Computed values

At the HSE06+D3 level, triclinic C₄H₁₀N₄O₂ [P1̄] (at 2 GPa) (remark: doubtful: the cell may not be fully relaxed) shows a computed minimum direct band gap of 6.435 eV and a directional harmonic mean hole mass ⟨1/mh*⟩⁻¹ of 6.708 m₀. At the GW (G0W0 from r2SCAN) level, trigonal MgBe₂Zn₃Te₆ [P3m1] shows a computed minimum direct band gap of 2.913 eV. At the HSEsol level, BaAl2Zr2O8 [P-3] shows a computed minimum direct band gap of 5.957 eV and a directional harmonic mean hole mass ⟨1/mh*⟩⁻¹ of 4.213 m₀. According to HSE06, zinc blende ZnTe (strained +1.2% in shear between [110] and [001]) has a computed minimum direct band gap of 2.114 eV, a directional harmonic mean hole mass ⟨1/mh*⟩⁻¹ of 0.232 m₀, an E(ε) − E(0) of 0.421 meV atom⁻¹ and a shear stress component of 0.384 GPa. Experiment gives unstrained ZnTe (F-43m) a band gap of 2.39 eV (2 K). Experiment gives unstrained ZnTe (zincblende, F-43m) a hole mass of 0.6 m_e. According to PBEsol, orthorhombic Ti₂SiGeO₈ [Pmma] (cell parameters taken from Sn₂SiGeO₈) has a computed minimum direct band gap of 0.974 eV. According to HSE06+D3, SnPt2S4Se2 [P3m1] (+1.5% biaxial strain in the (0001) plane, other dimensions held) has a computed minimum direct band gap of 1.622 eV, an E(ε) − E(0) of 6.104 meV atom⁻¹ and an average in-plane stress (σxx + σyy)/2 (tensile > 0) of 3.111 GPa. At the sX-LDA level, orthorhombic dicalcium stannate [Pnma] shows a computed minimum direct band gap of 3.816 eV. In experiments on Ca2SnO4 (Pbam), the band gap is 5.05 eV. At the HSE06 level, rhombohedral CdHg₃Zn₃Te₇ [R3m] ((0001) biaxial strain, ε∥ = +2.4%, ε⊥ = 0) shows a computed minimum direct band gap of 0.641 eV. According to HSEsol, PSeCl [P21/m] (on the lattice of AsSeCl) has a computed minimum direct band gap of 1.089 eV and a median energy of optical excitations of 4.126 eV. At the r2SCANh level, BaSeP2O8 [C2/m] shows a computed minimum direct band gap of 4.405 eV. According to HSE06, monoclinic Bi₂InO₄F [C2/m] has a computed minimum direct band gap of 3.439 eV and a median energy of optical excitations of 7.559 eV. At the GW (G0W0 from PBE) level, Ba3Sc2Bi4 [C2/m] (-1.5% biaxial strain in the (100) plane) shows a computed minimum direct band gap of 1.137 eV.